DFT results

[WC] body-centered tetragonal indium: DOS near EF (about ±0.2 eV) = 0.444 states/eV per atom, mean carrier speed at the Fermi energy = 15.26 10⁵ m/s, unscreened plasma energy averaged over polarisation directions = 10.71 eV, Drude plasma frequency for light polarized in the basal plane = 10.86 eV, c-axis Drude plasma frequency = 10.38 eV, direction-averaged ρλ = 7.032 10⁻¹⁶ Ω m² [measured: plasma energy 10.9 eV (unrestricted Drude plus two-Lorentz fit)]
[WC] Pt (platinum) (Fm-3m): DOS near EF (about ±0.2 eV) = 1.874 states/eV per atom, mean carrier speed at the Fermi energy = 4.103 10⁵ m/s
[PBE] Cu2AuIn (F-43m), at 4 GPa: DOS near EF (about ±0.2 eV) = 0.258 states/eV per atom, mean carrier speed at the Fermi energy = 12.97 10⁵ m/s
[rev-vdW-DF2] HfTi3Si3Ge (Pm), +2% uniaxial strain along [001]: DOS near EF (about ±0.2 eV) = 0.331 states/eV per atom
[PBE+D3] trigonal BaSi2 (P-3m1), +1.5% shear strain between [11-20] and [0001]: DOS near EF (about ±0.2 eV) = 0.264 states/eV per atom, energy relative to the unstrained structure = 0.892 meV per atom, σ_shear = 0.748 GPa
[rev-vdW-DF2] BNbSi2 (R3m), at 8 GPa: DOS near EF (about ±0.2 eV) = 0.415 states/eV per atom, mean carrier speed at the Fermi energy = 5.380 10⁵ m/s
[PBEsol] ZrTiVN (P-6m2), -3% biaxial strain in the (0001) plane: DOS near EF (about ±0.2 eV) = 1.063 states/eV per atom, energy relative to the unstrained structure = 29.51 meV per atom, half-trace of the in-plane stress tensor (compression negative) = -11.70 GPa
[rSCAN] C11b TaNi2: DOS near EF (about ±0.2 eV) = 0.404 states/eV per atom, mean carrier speed at the Fermi energy = 4.461 10⁵ m/s
[rVV10] ordered Ta0.5Nb0.5S2 (P-6m2), +0.8% biaxial strain in the (0001) plane: DOS near EF (about ±0.2 eV) = 0.883 states/eV per atom, energy relative to the unstrained structure = 1.893 meV per atom, half-trace of the in-plane stress tensor (compression negative) = 1.780 GPa
[revTPSS] NbMo2 (Fmmm): DOS near EF (about ±0.2 eV) = 0.543 states/eV per atom, mean carrier speed at the Fermi energy = 7.593 10⁵ m/s
[PBEsol] RhPt (R-3m), on the lattice of CoPt: DOS near EF (about ±0.2 eV) = 1.399 states/eV per atom, mean carrier speed at the Fermi energy = 5.047 10⁵ m/s
[AM05] ordered CoGe0.5Si0.5 (P4/mmm): DOS near EF (about ±0.2 eV) = 0.599 states/eV per atom, mean carrier speed at the Fermi energy = 3.378 10⁵ m/s, spin polarisation near the Fermi level = -6.04 %, maximum spin magnetic moment on a single atom = 0.417 Bohr magnetons
[LDA] CoB (cobalt monoboride) (Pnma) (remark: doubtful): DOS near EF (about ±0.2 eV) = 0.169 states/eV per atom
[PBEsol] SnHgSeTe (Pmm2), +1.5% uniaxial strain along [010]: DOS near EF (about ±0.2 eV) = 0.228 states/eV per atom, mean carrier speed at the Fermi energy = 7.206 10⁵ m/s, energy relative to the unstrained structure = 1.379 meV per atom, uniaxial stress (tension positive) = 1.175 GPa
[LDA] NaMoO2 (R-3m), -0.75% biaxial strain in the (11-20) plane: DOS near EF (about ±0.2 eV) = 0.261 states/eV per atom, mean carrier speed at the Fermi energy = 6.373 10⁵ m/s
[LDA+SOC] GaNbSe2Te2 (P-6m2): DOS near EF (about ±0.2 eV) = 1.096 states/eV per atom